Task: estimate the PBEsol result for Y₂PS (space group No. 12).
Answer: density of states within about 0.4 eV of the Fermi level 0.324 states/eV per atom and highest zone-centre vibration of the computed cell 325.1 cm⁻¹

Task: estimate the HSE06 result for RhPtZnIn (space group No. 47) (remark: without LO-TO splitting).
Answer: highest zone-center phonon 221 cm⁻¹

Task: estimate the vdW-DF result for Ag2CoSnS4 (space group I-42m) (+1.6% biaxial strain in the (100) plane, other dimensions held).
Answer: largest spin moment on one atom 2.283 μB

Task: estimate the r²SCAN result for Li₂RbPSe₂S₂ (space group No. 42).
Answer: volume 24.2 Å³ per atom

Q: What does r²SCAN give for Mg4CdZnS6 (space group P2/m)?
A: The formation energy is -1.35 eV per atom.

Q: What does PBEsol give for Ca2ZnNi2 (space group Immm) (+1.6% biaxial strain in the (100) plane, other dimensions held) (remark: without LO-TO splitting)?
A: The highest zone-center phonon is 214 cm⁻¹.

Q: What does LDA give for KRbH₂F₄ (space group No. 97) (pressurized to 8 GPa)?
A: The computed smallest direct gap is 7.485 eV.

Task: estimate the PBEsol result for ZrTiPd (space group No. 129) (biaxially strained by +1.6% in the (001) plane) (remark: without LO-TO splitting).
Answer: highest zone-center phonon 287 cm⁻¹

Q: What does HSE06 give for MoMn₂Al (space group No. 225) (remark: doubtful)?
A: The density of states within about 0.2 eV of the Fermi level is 0.370 states/eV per atom, the spin polarisation near the Fermi level is -38.60 % and the largest spin moment on one atom is 3.814 μB.

Task: estimate the r²SCAN result for K₃F₂Br (space group No. 71) (uniaxial [100] strain of +4.5%).
Answer: lowest optical phonon at the zone centre (negative if imaginary) 47.04 cm⁻¹, mean electronic relative permittivity 2.134 and long-wavelength refractive index (mean over directions) 1.461

Task: estimate the HSE06+BSE result for AlBN₂ (space group No. 26).
Answer: binding energy of the lowest direct exciton 0.387 eV, energy of the lowest bright exciton 5.694 eV and refractive index at 589 nm with excitons 2.202

Task: estimate the HSE06 result for CrFeF₆ (space group No. 148) (remark: not the ground state).
Answer: volume 13.2 Å³ per atom

Q: What does HSE06 give for Si4GeC3 (space group P-43m) (+1.6% biaxial strain in the (001) plane)?
A: The volume is 12.9 Å³ per atom.

Task: estimate the MACE-MPA-0 (machine-learned potential) result for K₂TiTeO₆ (space group No. 225).
Answer: lowest optical phonon at the zone centre (negative if imaginary) 164.3 cm⁻¹

When TiO2 (I41/amd) is measured, the volume is 11.37 Å³/atom (298 K, diffraction).
Q: What does LDA give for anatase TiO₂ (space group No. 141)?
A: The volume is 11.1 Å³ per atom.

Q: What does HSE06+D3(BJ) give for CuAlCOCl₄ (space group No. 2) (uniaxial [100] strain of -1%) (remark: doubtful: the cell may not be fully relaxed)?
A: The computed band gap is 5.54 eV.